formula & symmetry & case & measured & functional & remark & result \\
\hline
BiScO$_3$ & No. 161 & - & - & LDA & doubtful: it includes the strain energy of another functional's geometry & heat of formation -2.67 eV/atom \\
Ru$_5$Ni & No. 187 & at the lattice parameters of Ru$_5$Pt & - & r²SCAN+rVV10 & - & DOS within ~0.2 eV of E$_F$ 1.013 states/eV per atom \\
MnCr$_2$Se$_4$ & No. 2 & - & - & vdW-DF2 & doubtful: it includes the strain energy of another functional's geometry & heat of formation -0.39 eV/atom \\
BaAl2H2 & P-3m1 & on the lattice of BaGa2H2 & - & HSE06 & - & DOS within ~0.2 eV of E$_F$ 0.047 states/eV per atom \\
Cd$_3$SbBr$_2$Cl & No. 6 & - & - & TASK & - & reciprocal of the direction-averaged inverse hole effective mass 0.309 m_e \\
rock-salt ZrN & - & +6.75% [001]/[110] shear strain & - & r2SCAN & - & avg. NN distance r$_{NN}$ 2.294 Å; minimum first-shell coordination distance d$_{min}$ of N 2.294 Å; first-shell N bond distance (max.) 2.294 Å \\
MoInO4 & Cmmm & - & - & PBEsol+SOC & - & maximum local spin moment 0.897 μB; largest absolute orbital contribution to an atom's magnetic moment 0.040 μB \\
FeIr$_4$ & No. 87 & - & - & BLYP & not the ground state & DOS within ~0.4 eV of E$_F$ 1.055 states/eV per atom; spin polarisation near the Fermi level -1.06 %; maximum local spin moment 2.909 μB \\
chalcopyrite BeSiN$_2$ & - & biaxially strained by -1.5% in the (100) plane & unstrained BeSiN2 (Pna21): volume = 8.36 Å³/atom (diffraction) & PET-OMat-S (machine-learned potential) & - & cell volume per atom 8.3 Å3/atom \\
Sc3FeO & Pm-3m & -1.5% biaxial strain in the (111) plane & - & PET-OMat-S (machine-learned potential) & - & total energy per atom referenced to zero strain 5.247 meV per atom; mean in-plane stress (negative in compression) -3.192 GPa \\
BaLaCuSe$_3$ & No. 63 & - & - & PBEsol0 & - & cell volume per atom 27.1 Å3/atom \\
delafossite PdCoO2 & R-3m & +1.6% biaxial strain in the (10-10) plane & - & PET-OMat-S (machine-learned potential) & - & cell volume per atom 10.7 Å3/atom \\
Ni$_5$AuSn$_2$ & No. 38 & - & - & r2SCAN & - & heat of formation -0.05 eV/atom \\
ε-FeSi-type NiSi & - & ε_[001] = -2.4%, uniaxial & - & PBEsol+DMFT & - & largest long-lived d-shell local moment in the paramagnetic state 0.024 μB; highest instantaneous on-site magnetic moment of the d electrons 0.963 μB; mass enhancement m*/m 1.113 \\
Al6As5Sb & P3m1 & - & - & r2SCAN & doubtful: two programs disagree under PBEsol & length of lattice vector c 20.09 Å \\
Al$_4$As$_3$Sb & No. 25 & - & - & r2SCAN & - & effective mass of electrons 0.25 m_e \\